{"formula": "monoclinic AgAlSeS", "sg": "Cc", "xc": "r²SCANh", "calculated bandgap energy [eV]": 2.8}
{"formula": "tetragonal TiMoN2", "sg": "P4/mmm", "xc": "HSE06 hybrid DFT", "calculated bandgap energy [eV]": 0.0}
{"formula": "LaNd3Ga4O12", "sg": "Pm", "xc": "HSE06 hybrid DFT", "remark": "4f levels left out", "calculated bandgap energy [eV]": 5.5}
{"formula": "triclinic In8Mo(PF6)7F6", "sg": "P-1", "xc": "HSE06 hybrid DFT", "calculated bandgap energy [eV]": 2.3}
{"formula": "tetragonal ZrSn2O6", "sg": "P4_2/mnm", "xc": "an optimally tuned hybrid with spin-orbit coupling", "calculated bandgap energy [eV]": 5.0}
{"formula": "trigonal K6OTe2", "sg": "P-3m1", "xc": "HSE06 hybrid DFT", "calculated bandgap energy [eV]": 2.6}
{"formula": "hexagonal Sc2Mg2Hf", "sg": "P6_3/mmc", "xc": "r2SCAN meta-GGA", "calculated bandgap energy [eV]": 0.0}
{"formula": "orthorhombic CuSbTe2", "sg": "Pnma", "xc": "HSE06 hybrid DFT", "calculated bandgap energy [eV]": 0.8}
{"formula": "triclinic Ca2V2O7", "sg": "P-1", "xc": "DD-RSH-CAM", "calculated bandgap energy [eV]": 6.3, "lab value": "band gap 2.67 eV (powder, UV-visible absorption edge)"}
{"formula": "cubic Nd3Au3Bi4", "sg": "I-43d", "xc": "HSE06 hybrid DFT", "remark": "4f levels left out", "calculated bandgap energy [eV]": 0.8}
{"formula": "rhombohedral GaGeTe", "sg": "R-3m", "xc": "HSE06 hybrid DFT", "calculated bandgap energy [eV]": 0.9}
{"formula": "orthorhombic Rb2MnF8", "sg": "Pnma", "xc": "HSE06 hybrid DFT", "calculated bandgap energy [eV]": 2.1}
{"formula": "triclinic NdY3Mo8O30", "sg": "P1", "xc": "HSE06 hybrid DFT", "remark": "4f levels left out", "calculated bandgap energy [eV]": 5.0}
{"formula": "cubic Pt2Sc2O7", "sg": "Fd-3m", "xc": "B3LYP", "calculated bandgap energy [eV]": 3.8}
{"formula": "tetragonal Ba3Hf2Se7", "sg": "I4/mmm", "xc": "HSE06 hybrid DFT", "calculated bandgap energy [eV]": 1.0}
{"formula": "monoclinic K3Nb2S11", "sg": "C2/c", "xc": "HSE06 hybrid DFT", "calculated bandgap energy [eV]": 2.3}
{"formula": "orthorhombic Er2Ni3In5", "sg": "Cmc2_1", "xc": "r2SCAN meta-GGA", "remark": "4f levels left out", "calculated bandgap energy [eV]": 0.0}
{"formula": "tetragonal B16As8P7N", "sg": "I-4", "xc": "r²SCANh", "calculated bandgap energy [eV]": 1.8}
{"formula": "tetragonal Cd4Te3Se", "sg": "I-42m", "xc": "HSE06 hybrid DFT", "calculated bandgap energy [eV]": 1.5}
{"formula": "monoclinic Pd2Cu5", "sg": "C2/c", "xc": "r²SCAN+rVV10", "calculated bandgap energy [eV]": 0.0}
{"formula": "rhombohedral Mn3TeO6", "sg": "R-3", "xc": "r²SCANh", "calculated bandgap energy [eV]": 2.3, "lab value": "optical gap 2.6 eV (from a plot for an indirect gap, at room temperature, by diffuse reflectance, on a powder)"}
{"formula": "beta-Bi2Ti4O11", "xc": "HSE06 hybrid DFT", "calculated bandgap energy [eV]": 3.5, "lab value": "Bi2Ti4O11 (monoclinic, C2/c): optical gap 3.24 eV (powder, UV-Vis diffuse reflectance)"}
{"formula": "monoclinic Ca7Ag16CuSe16", "sg": "Cm", "xc": "r²SCANh", "calculated bandgap energy [eV]": 0.0}
{"formula": "BaCuP", "sg": "P63/mmc", "xc": "HSE06 hybrid DFT", "calculated bandgap energy [eV]": 0.3}
{"formula": "ZrSn4O10", "sg": "P-1", "xc": "HSE06 hybrid DFT", "calculated bandgap energy [eV]": 3.6}
{"formula": "tetragonal PbSn4Te5", "sg": "I4/mmm", "xc": "evGW0", "calculated bandgap energy [eV]": 0.4}
{"formula": "La2Si3O9", "sg": "P63/m", "xc": "HSE06 hybrid DFT", "calculated bandgap energy [eV]": 6.1}
{"formula": "tetragonal Ag8Mg16Ga7SbTe32", "sg": "I-42m", "case": "no spin", "xc": "HSEsol", "calculated bandgap energy [eV]": 1.4}
{"formula": "layered perovskite NaLaTiO4", "xc": "HSE06 hybrid DFT", "calculated bandgap energy [eV]": 4.2}
{"formula": "rhombohedral Na2NbI6", "sg": "R-3", "xc": "HSE06 hybrid DFT", "calculated bandgap energy [eV]": 1.1}
{"formula": "orthorhombic Ni3(AsO4)2", "xc": "HSE06 hybrid DFT", "calculated bandgap energy [eV]": 4.1}
{"formula": "trigonal Ca2In2S5", "sg": "P-3m1", "xc": "DD-RSH-CAM with spin-orbit coupling", "calculated bandgap energy [eV]": 2.2}